Within DFT-PBE, TiZr2HfO8 (I-42m) is found to have a mean electron effective mass of 2.97 electron masses.
Within DFT (LDA), SnCr3O8 (C2/m) ((001) plane strained biaxially by +2.25%) is found to have a volume of 10 Å³ per atom.
Within DFT (LDA), Mo3WS8 (Pmm2) (remark: doubtful) is found to have a mean electron effective mass of 0.77 electron masses.
CuAlS2 (copper aluminum disulfide) (I-42d) (in the CuAlSe2 lattice) was studied in WC, where its calculated smallest direct gap equals 0.824 eV. In experiments on unstrained CuAlS2 (I-42d), the band gap is 3.46 eV.
Mo2Se3Te (P3m1) (+1% biaxial strain in the (0001) plane) was studied in GW (G0W0 from PBE), where its calculated band gap equals 1.0 eV. In experiments on Mo2Se3Te (alloy, P63/mmc), the optical gap is 1.42 eV (1 layer, photoluminescence peak).
MgAgAs-type PtTiGe was studied in DFT-PBEsol (remark: without LO-TO splitting), where its highest zone-center phonon frequency equals 248 cm⁻¹.
Within DFT-PBEsol, Zr2Si4CGe5 (P3m1) (remark: doubtful: it includes the strain energy of another functional's geometry) is found to have a formation energy of 0.3 eV per atom.
Sn2Au3Pd3 (R-3m) was studied in DFT-PBE, where its volume equals 18 Å³ per atom.
AlGa2N3 (Imm2) (+1.5% biaxial strain in the (001) plane) was studied in DFT-PBEsol, where its lowest optical phonon at the zone centre (negative if imaginary) equals 177.3 cm⁻¹, its mean electronic relative permittivity equals 5.502 and its long-wavelength refractive index (mean over directions) equals 2.345.
Within DFT-PBEsol, C15 Al2Lu (remark: without LO-TO splitting) is found to have a highest zone-center phonon frequency of 431 cm⁻¹.
P-copper tungsten sulfide ((001) plane strained biaxially by -1.5%) was studied in PBE+D3(BJ), where its calculated band gap equals 1.2 eV. Experiment gives Cu2WS4 (I-42m) an optical gap of 2.1 eV (roughly, at an unstated temperature, by diffuse reflectance, on a powder).
Within GFN1-xTB (tight binding), AlGa3As4 (P3m1) (+2.4% [0001] uniaxial strain) (remark: without LO-TO splitting) is found to have a highest zone-center phonon frequency of 312 cm⁻¹.
HfZr3O8 (Amm2) was studied in MACE-MPA-0+D3(BJ) (machine-learned potential), where its volume equals 11 Å³ per atom.
Within GFN1-xTB (tight binding), Ti9Nb (P-6m2) (-1.5% uniaxial strain along [0001]) is found to have an energy relative to the unstrained cell of 1.871 meV/atom and a uniaxial stress, positive in tension of -2.862 GPa.
Within DFT (LDA), NaRbO8Br2 (R3m) is found to have a mean electron effective mass of 0.54 electron masses.
Within DFT-PBE, NiCoC2 (Amm2) is found to have a formation energy of 0.6 eV per atom.